Simulation summary

r²SCAN predicts that AgInSe2 [P3m1] has an atomic volume of 28.4 Å^3/atom. In experiments on AgInSe2 (I-42d), the volume is 27.27 Å³/atom (diffraction).